DFT results

Task: estimate the PBEsol result for ordered Cd₀.₅Zn₀.₅Te (Cm, monoclinic).
Answer: volume 30.9 Å^3/atom

Task: estimate the HSE06 result for AlGa₂N₂Sb (P3m1, trigonal).
Answer: volume 16.2 Å^3/atom

Q: What does PBEsol give for 8H-SiC (P63mc) (+1.5% uniaxial strain along [0001])?
A: The volume is 10.5 Å^3/atom.
Experimentally, unstrained SiC (8-layer polytype, P63mc) has a volume of 10.34 Å³/atom (diffraction).

Task: estimate the PBEsol result for ZnPt₂ScBa (I4̄m2, tetragonal).
Answer: volume 21.6 Å^3/atom